Simulation summary

Ba₂ZnO₃ (C2/c); Boltzmann equation in r2SCAN; fraction of the phonon thermal conductivity carried by interband tunneling at 300 K (r2SCAN BTE) 20.53 %; κL anisotropy (max/min) at 300 K from the r²SCAN phonon BTE 1.22; r2SCAN BTE phonon thermal conductivity κph in the direction of poorest heat conduction at 300 K 1.79 W/mK; average frequency-normalised phonon linewidth at 300 K (Boltzmann transport, r2SCAN) 4.07 %; r²SCAN-calculated mean κph at 300 K 1.94 W/mK
Mg₅SeS₄ (I4/mmm); r2SCAN+rVV10; phonon thermal conductivity κph in the direction where it is highest, from the Boltzmann equation with r2SCAN at 300 K 9.73 W/mK
CaCN2 (R-3m); optB86b-vdW; formation energy from the elements -1.00 eV/atom; vs observed: formation enthalpy = -84 kcal/mol, or -0.911 eV/atom (298 K)
In₂MoO₆(11-21) slab (P321); r2SCAN+rVV10; specific surface energy 1.11 J m-2
Ni₂MnAl (Fm-3m); r2SCAN; formation energy from the elements -0.50 eV/atom; vs observed: Ni2MnAl (alloy, Pm-3m): formation enthalpy = -128 kJ/mol (high-temperature direct reaction calorimetry)
ZrOTe (P4/nmm); G0W0 with spin-orbit coupling; calculated band-gap energy 1.35 eV
orthorhombic MoB(010) slab; r2SCAN; specific surface energy 2.80 J m-2
α-PbO2-type GeO₂; r2SCAN; Debye velocity vD 5.37 km s⁻¹; highest acoustic velocity v_max over all propagation directions 8.82 km s⁻¹; speed of the slowest acoustic mode in its slowest direction 4.43 km s⁻¹; longitudinal acoustic impedance of the polycrystalline aggregate 53.9 MRayl; amorphous limit of the lattice thermal conductivity at 300 K from the Cahill model 1.61 W/mK
Bi₃TaO₇ (P-1); r2SCAN+rVV10; magnetization M 0.00 μB per atom
Rh₅Sn (Cmmm); the Boltzmann equation for a metal (r2SCAN, scaled by Ziman's formula, with PBEsol's spin-orbit correction); r2SCAN Ziman electron-phonon resistivity at 77 K, SOC-corrected where applicable 4.53 micro-ohm cm
CdBeSe₂ (Pna2₁); r2SCAN; volume per atom 22.2 Å³/atom
Sb₄Se₂S (R-3m); r2SCAN+D4, with independent particles; extinction coefficient k of the film at 193 nm 1.69; film n at 193 nm 0.91
LiTi₄N₄ (I4/m); r2SCAN; volume per atom 10.5 Å³/atom
Ca2ZrO4 (Pbca); r2SCAN; calculated density 4.01 g/cm³; energy relative to competing phases 43 meV per atom; cohesive energy 6.48 eV/atom
Ge₃SiO₈ (P3₂21); DD-r2SCANH with spin-orbit coupling; DD-r²SCANH direct–fundamental gap difference Eg,dir − Eg 0.03 eV
NaNb3O6 (Immm); HSE06; formation energy from the elements -2.56 eV/atom
CaCoTi(PO₄)₃ (R3c); Boltzmann equation in r2SCAN+U; κC/(κP + κC) at T = 300 K (r2SCAN+U phonon BTE) 39.48 %; mean relative phonon linewidth at 300 K (BTE, r2SCAN+U) 3.97 %
GaAlN2 (Pna21), temperature: 300; r2SCAN; c-axis κ_lat at 300 K from first-principles Boltzmann transport (r²SCAN) 111.11 W/mK
PrHg₆ (P4/mmm); Meep, on r2SCAN; ER of the wire-grid polarizer (WGP) at 193 nm 4.3 dB; wire-grid polarizer transmittance at 193 nm 18 %
alpha-WSi₂; r2SCAN; reflectance contrast between polarisations at 555 nm 8 points
La2SiO5 (P21/c); r2SCAN; lattice thermal conductivity along the a axis at 600 K from the Boltzmann transport equation with r2SCAN 1.83 W/mK; BTE-calculated b-direction phonon thermal conductivity κph at 600 K in r2SCAN 1.67 W/mK; c-axis κ_lat at 600 K from first-principles Boltzmann transport (r²SCAN) 2.00 W/mK; κ-weighted median phonon MFP (r2SCAN, BTE, 600 K) 14.5 nm; Tr(κL)/3 of the isotopically pure material at 600 K (BTE, r2SCAN functional) 1.87 W/mK; r2SCAN BTE 4ph share of heat-carrying phonon scattering at T = 600 K 10.1 %
Ag₂SiS₃ (Cmc2₁); HSE06; volume per atom 21.7 Å³/atom
Na₂Pt(OH)₆ (R-3); HSE06; calculated band-gap energy 4.40 eV
BaZnBiAs (I4/mmm); r2SCAN+rVV10; magnetization M 0.00 μB per atom